Sr3CdS4 in P-43m
functional: DFT-r2SCAN
average volume per atom: 34 Å^3/atom

CaLa4Si3O13 in P6_3
functional: DFT-r2SCAN
average volume per atom: 14 Å^3/atom

ordered Mg1.5Cd0.5Au in P-3m1
functional: DFT-r2SCAN
average volume per atom: 19 Å^3/atom

Ge2N3H in Cmc21
functional: DFT-r2SCAN
average volume per atom: 12 Å^3/atom

Be16Ge8Si8BiP31 in P1
functional: r2SCANh
average volume per atom: 17 Å^3/atom

osmium aluminum bismuth arsenide (OsAl15Bi8As8) in C2
functional: r2SCAN+rVV10
average volume per atom: 27 Å^3/atom

magnesium tantalum nitride (Mg5Ta3N8) in R-3m
functional: DFT-r2SCAN
average volume per atom: 10 Å^3/atom

silver zinc indium telluride (AgZnInTe3) in Cm
functional: DFT-HSE06
average volume per atom: 32 Å^3/atom

Sc8ZrSi2N6 in R-3
functional: DFT-r2SCAN
average volume per atom: 14 Å^3/atom

Ca5LaGeSbN2 in Pmmm
functional: DFT-r2SCAN
average volume per atom: 23 Å^3/atom

Si2Se in Cmcm
functional: DFT-PBEsol
average volume per atom: 23 Å^3/atom

HfVGa in I4/mmm
functional: r2SCAN+rVV10
average volume per atom: 17 Å^3/atom

Mg2TaIr3 in Cmmm
functional: DFT-r2SCAN
average volume per atom: 15 Å^3/atom

AuCu3-type LuPt3
functional: DFT-r2SCAN
average volume per atom: 17 Å^3/atom
measured: volume 16.33 Å³/atom (diffraction)

CdSiAsP in Cc
functional: r2SCAN+D4
average volume per atom: 22 Å^3/atom

ZnBeTe2 in P-4m2
functional: HSEsol
average volume per atom: 25 Å^3/atom

Er2TeS2 in Immm
functional: r2SCAN+rVV10
average volume per atom: 29 Å^3/atom

Ca2Ir2Zn in Immm
functional: DFT-r2SCAN
average volume per atom: 20 Å^3/atom

CoAs2O6 in P-31m
functional: r2SCAN+U
average volume per atom: 10 Å^3/atom

calcium indium phosphide (CaIn2P2) in P6_3/mmc
functional: r2SCAN+rVV10
average volume per atom: 25 Å^3/atom
measured: volume 24.39 Å³/atom (90 K, diffraction)

Ta8N11F in Pm, spin-restricted
functional: DFT-r2SCAN
average volume per atom: 10 Å^3/atom

MgAg3Sn in R-3m
functional: r2SCAN+rVV10
average volume per atom: 19 Å^3/atom

TiGeTe4 in Cmc2_1
functional: r2SCAN+rVV10
average volume per atom: 28 Å^3/atom

lanthanum zinc arsenide (LaZn3As3) in Pnma
functional: DFT-r2SCAN
average volume per atom: 21 Å^3/atom
measured: volume 21.41 Å³/atom (296 K, diffraction)

MgZrIn in Amm2
functional: DFT-r2SCAN
average volume per atom: 22 Å^3/atom

intermetallic LuPdGa in Pnma
functional: DFT-r2SCAN
average volume per atom: 19 Å^3/atom

niobium vanadium oxide (NbVO5) in P4/nmm
functional: DFT-r2SCAN
average volume per atom: 13 Å^3/atom

NdCu2Mn5O12 in Immm
functional: DFT-r2SCAN
average volume per atom: 10 Å^3/atom

Ti4NbIn3 in I4/mmm
functional: DFT-r2SCAN
average volume per atom: 18 Å^3/atom

calcium palladium germanide (Ca3PdGe3) in Cmcm
functional: DFT-r2SCAN
average volume per atom: 22 Å^3/atom

thallium praseodymium sulfide (TlPrS2) in R-3m
functional: DFT-r2SCAN
average volume per atom: 29 Å^3/atom

InAlSe2 in I4/mcm
functional: r2SCAN+rVV10
average volume per atom: 25 Å^3/atom